Calculated properties

We ran DFT-r2SCAN on LaRuRhP2 (I-4m2) and found that its ΔEf is -1.2 eV/atom.
We ran DFT-r2SCAN on Ta2H7SiAs3O18 (P1) and found that its ΔEf is -1.8 eV/atom.
We ran DFT-r2SCAN on alpha-NaHg and found that its ΔEf is -0.3 eV/atom. In experiments on it, the formation enthalpy is -47.3 kJ/mol (powder, 291 K, calorimetry).
We ran DFT-r2SCAN on Zr2ReTc3 (R-3m) and found that its ΔEf is -0.3 eV/atom.
When CdGaSbS4 (I-4) is calculated with r2SCAN+rVV10, the ΔEf is -0.4 eV/atom.
When YCl3 (yttrium chloride) (C2/m) is calculated with r2SCAN+rVV10, the ΔEf is -2.7 eV/atom. As measured, it has a formation enthalpy of -1012.1 kJ/mol (single crystal, 298 K).
We ran DFT-r2SCAN on LiCo4AlO8 (F-43m) and found that its ΔEf is -1.8 eV/atom.
We ran r2SCAN+rVV10 on TlAuTe2 (C2/m) and found that its ΔEf is -0.1 eV/atom.